Q: What does r2SCAN+rVV10 give for L10 PtCo in P4/mmm?
A: The density of electronic states g(E) within roughly 0.4 eV on either side of the Fermi level is 0.822 states/eV per atom, the spin polarisation in the vicinity of the Fermi level is -63.97 % and the maximum local spin moment is 2.160 μ_B.
As measured, it has an ordered moment of 1.7 μB (for Co, on a powder).

Task: estimate the HSE12 result for the (100) face of tetragonal PdRhLaSbAs in P4/nmm (film thickness 17.9 Å).
Answer: E_vac − EF 4.3 eV

Q: What does r2SCAN meta-GGA give for orthorhombic lithium manganese(III) oxide in Fddd?
A: The maximum local spin moment is 3.371 μ_B.
Experiment gives LiMnO2 (Pmmn) an ordered moment of 3.69 μB (for Mn, at 11 K, by neutron diffraction, on a powder).

Task: estimate the r2SCAN meta-GGA result for hexagonal NiTaSi in P6̄2m.
Answer: density of electronic states g(E) within roughly 0.4 eV on either side of the Fermi level 0.634 states/eV per atom